formula; symmetry; system; functional; volume [Å³/atom]; experiment
tetragonal Al10 Nb1 Ni2 Ta1 Ti2; I4/mmm, #139; -; r²SCAN; 15.1; -
orthorhombic C3 Ti3 Zr1; Cmcm, #63; -; PBEsol; 12.0; -
orthorhombic Ba3 Hf1 O9 Ti2; Amm2, #38; biaxially strained by -1.5% in the (010) plane; PBEsol; 13.0; -
hexagonal Cu1 Ni1 Si1 Sr1; P6_3mc, #186; -0.8% uniaxial deformation along [11-20]; MACE-MPA-0 (machine-learned potential); 19.3; -
tetragonal Al3 Ni4 Pd1; P4/mmm, #123; -; r²SCAN; 12.0; -
orthorhombic Co1 Cu5 Pt6; Immm, #71; -; EAM (force field); 12.8; -
B20 CoGe; P2_13, #198; biaxially strained by +0.75% in the (111) plane; optPBE-vdW; 12.7; -
C22H12S2; P21; at 6 GPa; r²SCAN+D3(BJ); 8.2; C22H12S2 (P21) at ambient pressure: volume 10.66 Å³/atom (293 K, diffraction)